According to optB86b-vdW, TaW<sub>2</sub>Ru (Pm, No. 6) has an average volume per atom of 16 Å3/atom. At the PET-OMat-S (machine-learned potential) level, Sn9Si (R3m) shows an average volume per atom of 35 Å3/atom. According to OFR2, SrZnInCdGa (C2, No. 5) has an average volume per atom of 23 Å3/atom. According to r2SCAN+rVV10, SnMgSe2 (P63mc) (+0.8% uniaxial strain along [1-100]) has an average volume per atom of 28 Å3/atom. At the HSE06 level, AuZn (Pmma, No. 51) (remark: doubtful) shows an average volume per atom of 16 Å3/atom. Experiment gives AuZn (Pm-3m) a volume of 15.48 Å³/atom (diffraction). According to LAK, ScTiIrGa (P4mm, No. 99) has an average volume per atom of 17 Å3/atom. At the PBEsol+D3(BJ) level, Cs<sub>6</sub>OTe<sub>2</sub> (P-3m1, No. 164) shows an average volume per atom of 38 Å3/atom. At the r2SCAN+rVV10 level, Hf<sub>2</sub>SSe<sub>2</sub>Te (P3m1, No. 156) shows an average volume per atom of 26 Å3/atom. According to EAM (force field), TaMo<sub>7</sub> (P4/mmm, No. 123) has an average volume per atom of 16 Å3/atom. According to PET-OMAD-S (machine-learned potential), Sr<sub>5</sub>Mg<sub>3</sub>Ge<sub>4</sub> (P-43m, No. 215) has an average volume per atom of 30 Å3/atom. At the HSE06 level, BaCu<sub>2</sub>GeSe<sub>4</sub> (I222, No. 23) (+0.75% biaxial strain in the (001) plane) shows an average volume per atom of 27 Å3/atom. At the HSE12 level, In<sub>3</sub>Al<sub>4</sub>P<sub>4</sub>Bi<sub>3</sub> (R3m, No. 160) shows an average volume per atom of 28 Å3/atom. At the r2SCAN level, rock-salt MgSe (Fm-3m, No. 225) shows an average volume per atom of 20 Å3/atom. According to PBEsol, FrRb2I3 (P-3m1) has an average volume per atom of 52 Å3/atom. According to r2SCAN, Pd4Al3 (Immm) has an average volume per atom of 15 Å3/atom. At the PET-OMat-S (machine-learned potential) level, Hf<sub>2</sub>Zr<sub>3</sub>In (P4/mmm, No. 123) shows an average volume per atom of 23 Å3/atom. At the EAM (force field) level, TiCo<sub>2</sub>Al<sub>2</sub> (I4/mmm, No. 139) (at 6 GPa) shows an average volume per atom of 14 Å3/atom. At the r2SCAN+SOC level, BeZnSe<sub>2</sub> (Pmc2<sub>1</sub>, No. 26) shows an average volume per atom of 20 Å3/atom. At the SCAN+rVV10 level, HfZrS2Te2 (Cm) shows an average volume per atom of 27 Å3/atom. At the PBEsol level, chalcopyrite Ga<sub>2</sub>PAs (I-42d, No. 122) shows an average volume per atom of 21 Å3/atom. At the LDA level, Sb<sub>2</sub>Te<sub>3</sub> (P2<sub>1</sub>/m, No. 11) shows an average volume per atom of 33 Å3/atom. As measured, Sb2Te3 (R-3m) has a volume of 31.97 Å³/atom (302 K, diffraction). According to PBEsol, HfNbNi (P4/nmm, No. 129) has an average volume per atom of 16 Å3/atom. At the PBEsol level, HgCd<sub>3</sub>S<sub>3</sub>Se (R3m, No. 160) shows an average volume per atom of 26 Å3/atom. According to PET-OMat-S+D3(BJ) (machine-learned potential), CdMgSSe (R3m, No. 160) (-1.5% biaxial strain in the (0001) plane) has an average volume per atom of 25 Å3/atom.